Computed values

With PBEsol+SOC, we obtain for La2CoPtO6 [P21/c] a largest on-site spin moment of 2.380 Bohr magnetons and a max. abs. orbital moment on a single atom of 0.079 Bohr magnetons. In the lab, it shows an ordered moment of 2.8 μB (monoclinic double perovskite, for Co, 12 K, neutron powder diffraction).
With LDA, we obtain for the (11-20) surface of CdS [R3m] (6.2 Å film) an ionization potential (IP) of 6.11 eV. In experiments on CdS (P63mc), the ionisation energy is 7.21 eV.
Calculations on Na2CdSiSe4 [I-42m] with PET-MAD-S 1.6 (machine-learned potential) yield a ΔH_f of -0.94 eV/atom.
Calculations on a sheet of Hf2ZrS4Se2 with HISS yield a calculated width of the largest electronic gap close to E_F of 2.195 eV and a calculated E_LUMO − E_HOMO of 2.195 eV.
With PBEsol, we obtain for S substituting for O in KLi3Ta4O12 [Im-3] (1 in 24) a cell parameter a of 7.704 Å, a mean distance between the dopant and its 3 nearest neighbours of 2.319 Å and an atomic volume change ΔΩ/Ω_0 of 3.781 %.
Calculations on Cs5HF4 [I4/m] with r2SCAN+D3(BJ)-ATM+SOC (remark: doubtful: it includes the strain energy of another functional's geometry) yield a ΔH_f of -2.37 eV/atom.
Calculations on the (110) surface of zinc-blende LiCl (11.5 Å film) with r2SCAN yield a specific surface energy of 0.27 J/m^2.
With LDA, we obtain for the neutral point defect Bi_i in Ru2BiO6 [P-31m] (27-atom cell) a near-Fermi-level density of states (DOS, window half-width ≈ 0.4 eV) of 0.678 states/eV per atom.
Calculations on the (110) surface of Sc3Te2Se2 [C2/m] (11.1 Å film) with r2SCAN+SOC (remark: doubtful: it includes the strain energy of another functional's geometry) yield a specific surface energy of 0.64 J/m^2.
With vdW-DF-cx, we obtain for the point defect Cl_S (next to 2 Ag and 2 As) in Ag2AsS3 [Cm] (1 in 15) a near-Fermi-level density of states (DOS, window half-width ≈ 0.4 eV) of 0.019 states/eV per atom.
With r2SCAN+D3(BJ)-ATM, we obtain for the (11-20) surface of Pt3Pd2Zn4 [P-3m1] (6.4 Å film) an E_vac − E_F of 4.97 eV.
With HSE06, we obtain for Sc2CrF8 [C2/m] a largest on-site spin moment of 3.312 Bohr magnetons.
Calculations on In5As2Sb3 [C2/m] with MACE-MPA-0 (machine-learned potential) (remark: without LO-TO splitting) yield an ω_max(Γ) of 129 cm⁻¹.
Calculations on Be2HgZnSe4 [Cm] with r2SCAN-L yield a calculated width of the largest electronic gap close to E_F of 1.381 eV and a calculated E_LUMO − E_HOMO of 1.381 eV.
With GAM, we obtain for Sc6ZnIn [P4/mmm] a near-Fermi-level density of states (DOS, window half-width ≈ 0.4 eV) of 1.404 states/eV per atom.
Calculations on the (111) surface of MnSb2 [Pa-3] (11.2 Å film) with HSE06 yield a magnetic moment of 1.11 μ_B/atom.
Calculations on the (11-20) surface of K6AsBi [P-6m2] (14.9 Å film) with HSE06 yield a calculated band gap E_g of 0.28 eV.
Calculations on the neutral point defect Ga_Ti (11-fold site) in Ti5GaSi2 [I4/mcm] (32-atom cell) with r2SCAN yield a near-Fermi-level density of states (DOS, window half-width ≈ 0.4 eV) of 0.962 states/eV per atom.
Calculations on the (001) surface of Sc3BiTe2 [Immm] (12.4 Å film) with r2SCAN+SOC yield a near-Fermi-level density of states (DOS, window half-width ≈ 0.2 eV) of 0.810 states/eV per atom.
Calculations on CdMg3Zn2O6 [Cm] with MACE-MPA-0+D3(BJ) (machine-learned potential) yield an arithmetic mean of the Voigt and Reuss shear moduli of 35.05 GPa, an aggregate Young's modulus Y (VRH) of 95.83 GPa, a frequency of the highest optical mode at Γ in the computed cell of 582.7 cm⁻¹, an E_mix (ref. CdZn5O6 and CdMg5O6, both Cm) of -5.288 meV/atom, a Poisson's ratio (Hill) of 0.367 and a longitudinal sound velocity v_l (polycrystalline) of 6.082 km s⁻¹.
Calculations on Sr substituting for La in LaBi2AlO6 [R3] (1 in 4) with HSE06 (remark: doubtful: this method may have relaxed the cell to another structure than the given one) yield a calculated width of the largest electronic gap close to E_F of 2.296 eV and a calculated E_LUMO − E_HOMO of 1.202 eV.
Calculations on the (110) surface of Ca3MgIn4 [P4/mmm] (7.9 Å film) with HSEsol (remark: doubtful: the cell's symmetry or starting geometry may have kept it from a lower structure) yield an E_vac − E_F of 3.54 eV.
Calculations on the (110) surface of La3ScZn4 [P4/mmm] (4.9 Å film) with r2SCAN yield a near-Fermi-level density of states (DOS, window half-width ≈ 0.2 eV) of 1.036 states/eV per atom.
Calculations on the point defect Sb_S (site 3 of 3) in TiPtS3Se [P3m1] (1 in 12) with HSE06+D3(BJ) yield a calculated E_LUMO − E_HOMO of 0.000 eV.
With r2SCAN, we obtain for the (0001) surface of Fe2Ga3 [P-3m1] (19.5 Å film) an E_vac − E_F of 4.80 eV.
With r2SCAN, we obtain for the neutral point defect C_i in ZrRh2Cu [P4/mmm] (32-atom cell, from the pure elements) (remark: doubtful) an E_f of -0.63 eV.
With TM, we obtain for the point defect Au_Al in Ta4AlC3 MAX phase (25% Au) a near-Fermi-level density of states (DOS, window half-width ≈ 0.4 eV) of 0.319 states/eV per atom.
Calculations on the point defect Si_O in ilmenite CdSnO3 [R-3] (1 in 24) with SevenNet-l3i5 (machine-learned potential) yield an energy of substitution of 4.62 eV.
With PET-OMAD-S (machine-learned potential), we obtain for the neutral point defect Nb_Mo (site 1 of 6) in TiNbMo14 [Cmmm] (32-atom cell, from the pure elements) an E_f of -0.24 eV.
Calculations on the (110) surface of L21 TaCo2Al (8.3 Å film) with PBEsol yield a near-Fermi-level density of states (DOS, window half-width ≈ 0.2 eV) of 0.855 states/eV per atom and a largest on-site spin moment of 0.000 Bohr magnetons.
Calculations on Ca2SiS4 [Fddd] with PBEsol yield a volume per atom of 23.6 Å³ per atom.
With PBEsol, we obtain for Rb2NbBr4I2 [I4/mmm] (remark: doubtful: a missing or small moment may come from starting with too little spin, or none) a near-Fermi-level density of states (DOS, window half-width ≈ 0.4 eV) of 0.725 states/eV per atom.